Calculated properties

HSE06 gives ZnTl2F4 (I4/mmm, no. 139) (on the lattice of K2ZnF4) a theoretical smallest direct gap of 4.586 eV.

HSE06 predicts that ZnCaO2 (R-3m, no. 166) has a theoretical smallest direct gap of 4.389 eV.

RS-DDH predicts that GeSi5N8 (F-43m, no. 216) (+0.8% uniaxial strain along [111]) has a theoretical smallest direct gap of 5.145 eV.

optB88-vdW predicts that Ga4BAs3Sb2 (Cm) has a theoretical smallest direct gap of 0.216 eV.

PBEsol+D3(BJ) gives Zn2HgMg2Te5 (R3m, no. 160) (at 2 GPa) a theoretical smallest direct gap of 0.800 eV.

B3LYP predicts that PbCd3Se3Te (Pmm2) (-1.5% biaxial strain in the (010) plane) has a theoretical smallest direct gap of 2.739 eV.

HSE03 gives ZnCd2MgSe4 (R3m, no. 160) a theoretical smallest direct gap of 1.655 eV, a hole mass (harmonic mean over directions) of 0.362 m_e, a shear modulus (Hill average) of 18.47 GPa, a Young's modulus (Hill average) of 49.48 GPa, an elastic constant C11 of 80.06 GPa and an elastic constant C12 of 38.26 GPa.

HSE06 predicts that Al2MgSe4 (I422, no. 97) has a theoretical smallest direct gap of 1.555 eV.

r2SCAN50+SOC gives NaHTe (P2_1/m, no. 11) a theoretical smallest direct gap of 5.313 eV.

HSE06 gives Hf3SSe5 (P3m1, no. 156) a theoretical smallest direct gap of 2.081 eV.

r²SCAN gives InLaO3 (P6_3/mmc, no. 194) (+2.4% biaxial strain in the (0001) plane, other dimensions held) a theoretical smallest direct gap of 2.707 eV.

PBE0-1/3 gives SnTiAl4O10 (Amm2, no. 38) a theoretical smallest direct gap of 6.901 eV, a shear modulus (Hill average) of 98.31 GPa, a Young's modulus (Hill average) of 254.0 GPa, a Poisson's ratio (Hill average) of 0.292, a longitudinal speed of sound in a polycrystal of 8.775 km/s and a transverse speed of sound in a polycrystal of 4.759 km/s.

r2SCAN0 gives GaCdCuS3 (Cm, no. 8) a theoretical smallest direct gap of 2.324 eV.

GFN1-xTB (tight binding) gives GeSi3 (P3m1) (at 4 GPa) a theoretical smallest direct gap of 0.769 eV.

HSE06 gives In3Ga3As4Bi2 (P3m1) (remark: doubtful) a theoretical smallest direct gap of 0.517 eV.

HSE06 gives CrMgO4 (Cmcm, no. 63) (on the lattice of MgMoO4) a theoretical smallest direct gap of 3.686 eV.

MS1 gives Hf2SnS2Se4 (P3m1) (+3% biaxial strain in the (0001) plane) a theoretical smallest direct gap of 1.597 eV.

PBEsol gives CuAgCl2 (P-4m2) a theoretical smallest direct gap of 0.296 eV.

LDA predicts that ZnCdSSe (P3m1, no. 156) (-2.4% biaxial strain in the (0001) plane, other dimensions held) has a theoretical smallest direct gap of 1.140 eV. Experiment gives Cd0.5Zn0.5S0.5Se0.5 (wurtzite, P63mc) a band gap of 2.43 eV (film, 300 K, optical transmission).

HSE06 gives Al6PAs2Sb3 (P3m1, no. 156) (+1.5% biaxial strain in the (0001) plane, other dimensions held) a theoretical smallest direct gap of 0.907 eV.

PBEsol predicts that NaBO2 (Cmc2_1, no. 36) (+3% uniaxial strain along [010]) has a theoretical smallest direct gap of 4.318 eV.

HSE12s predicts that Si (C2/m) (-1% uniaxial strain along [100]) has a theoretical smallest direct gap of 1.010 eV. In the lab, unstrained Si (Fd-3m) shows a smallest direct gap of 3.4 eV (298 K, at Γ).

HSE06 predicts that TaInF6 (R-3, no. 148) has a theoretical smallest direct gap of 4.994 eV.

LDA gives YKSe2 (R3m, no. 160) a theoretical smallest direct gap of 2.612 eV.